Computed values

| Crystal | Space group | System | experiment | Theory | Result |
|---|---|---|---|---|---|
| Cu2BeSiTe4 | I-4 | - | - | DD-r²SCANH with spin-orbit coupling | excess of the smallest direct bandgap over the fundamental bandgap at the DD-r2SCANH level 0.33 eV |
| CaHgO2 | R-3m | interstitial H | - | the study of a defect in HSE06 (with r²SCAN's lattice and size correction) | depth of the hydrogen interstitial donor level below the conduction band edge, from HSE06 1.29 eV; defect acceptor charge transition level (CTL) relative to EV from the HSE06 hybrid functional 2.83 eV; HSE06 energy separation between the deepest defect level and the nearest band edge 1.29 eV; formation energy of interstitial H⁺ at the valence band maximum (HSE06, relative to H2 gas) -1.42 eV |
| Hg4Te3S | P-4m2 | - | - | r²SCAN+rVV10 | V/N 32.3 Å³/atom |
| BaYPd2 | Pmmn | - | - | r²SCAN | theoretical density 6.74 g/cm^3; energy relative to competing phases 43 meV per atom; cohesion energy 4.30 eV per atom; N(EF) 0.67 per eV per atom |
| NiMoO4 | Cmcm | - | - | r²SCAN+U+rVV10 | net magnetization 0.00 μ_B/atom |
| (100)-oriented Er10ZrCoNi7Bi11 surface | P1 | - | - | RPBE | RPBE ΔE_ads(*C) 3.12 eV |
| SrRhAs | P213 | - | - | r²SCAN | heat of formation -1.00 eV per atom |
| Ho2NiSn6 | Cmmm | - | - | r²SCAN | theoretical density 8.51 g/cm^3; energy relative to competing phases -7 meV per atom; N(EF) 0.31 per eV per atom |
| (110)-oriented Au3In7 surface | Im-3m | - | - | r²SCAN | work function 4.08 eV |
| K8Tl3Nb2O6F9 | I4/mmm | - | - | DD-RSH-CAM with spin-orbit coupling | calculated VBM–CBM gap 4.42 eV |
| (211)-oriented Nb3Ni2Si surface | Fd-3m | no spin | - | PBEsol | surface energy 2.73 J/m2 |
| (21-30)-oriented beta-ThSi2 surface | - | - | - | r²SCAN+rVV10 | work function 3.95 eV |
| (111)-oriented K2AlH5 surface | P4/mmm | - | - | r²SCAN | VBM depth below vacuum 4.40 eV |
| AuZn7Al7SnP8S8 | R3m | - | - | r²SCANh | calculated VBM–CBM gap 1.85 eV |
| La2ONBr | I-4m2 | - | - | HSE06 | net magnetization 0.00 μ_B/atom |
| TiW2Si3O14 | C2 | - | - | r²SCAN | net magnetization 0.00 μ_B/atom |
| MgZnO2 | Pna2_1 | - | Mg0.5Zn0.5O (alloy): band gap = 4.5 eV (film, metastable solid solution) | HSE06 | calculated VBM–CBM gap 3.92 eV |
| Ca3WO6 | P21/c | - | band gap = 3.6 eV (powder, diffuse reflectance) | HSE06 | calculated VBM–CBM gap 4.71 eV |
| LaAg2GaS4 | I222 | - | - | DD-r²SCANH with spin-orbit coupling | excess of the smallest direct bandgap over the fundamental bandgap at the DD-r2SCANH level 0.22 eV |
| Sn3Ge(HPO3)4 | P1 | - | - | r²SCAN | heat of formation -1.60 eV per atom |
| Cu6PtO8 | Immm | - | - | r²SCAN | shear modulus of elasticity 31 GPa; E 86 GPa |
| Be3SeS2 | Pmn2_1 | - | - | HSE06 | calculated smallest direct gap 3.11 eV; bandgap calculated with spin–orbit coupling (SOC) 3.06 eV; theoretical density 3.10 g/cm^3; energy relative to competing phases 14 meV per atom |
| Ta4Co5Sb5 | I-4 | interstitial hydrogen atom | - | r²SCAN | binding energy Eb of one inserted H atom -1.02 eV; ΔV_rel(H_i) 1.7 Å^3; change in total magnetic moment of the cell on adding one H atom 0.00 Bohr magnetons |
| Ba3As2S6 | R3c | - | - | optB86b-vdW | calculated VBM–CBM gap 2.15 eV |
| CsAg2VSe3S | Ama2 | - | - | r²SCAN | theoretical density 4.63 g/cm^3; energy relative to competing phases -3 meV per atom; cohesion energy 3.48 eV per atom |
| Ta4AlC3 | P6_3/mmc | interstitial helium atom | - | r²SCAN | change in total magnetic moment of the cell on adding one He atom 0.00 Bohr magnetons |
| Cs7AgSn8I8O48 | P3 | - | - | r²SCANh | V/N 18.2 Å³/atom |
| InSbS4 | P2/m | - | - | DD-r²SCANH with spin-orbit coupling | calculated VBM–CBM gap 1.28 eV |
| W3Sb | P4/nmm | - | - | r²SCAN | net magnetization 0.00 μ_B/atom |
| (110)-oriented Mg2Cd2OF6 surface | Fd-3m | - | - | r²SCAN+rVV10 | surface energy 1.10 J/m2 |
| Ta3ReSb12O32 | P1 | - | - | r²SCAN | V/N 13.3 Å³/atom |
| CaHf2SnS6 | P2_1/m | - | - | r²SCAN+rVV10 | shear modulus of elasticity 27 GPa; E 67 GPa |